Simulation summary

Formula	Symmetry	Case	Theory	Remark	Result	lab value
rhombohedral BrCsF2	R-3m	-	DFT-PBEsol	-	heat of formation -1.85 eV/atom	-
rhombohedral BaZrO3 (barium zirconium oxide)	R-3	-	rigid-ion Morse (force field)	-	atomic volume 16.9 Å^3/atom	BaZrO3 (Pm-3m): volume = 14.73 Å³/atom (diffraction)
tetragonal Ba9Ge4O	I4/m	-	AM05	doubtful: the gap is so narrow that the bands may be crossed or inverted	computed band-gap energy 0.02 eV	-
Nb2CoCu	I4/mmm	-3% uniaxial strain along [110]	MACE-MPA-0 (machine-learned potential)	-	atomic volume 14.6 Å^3/atom	-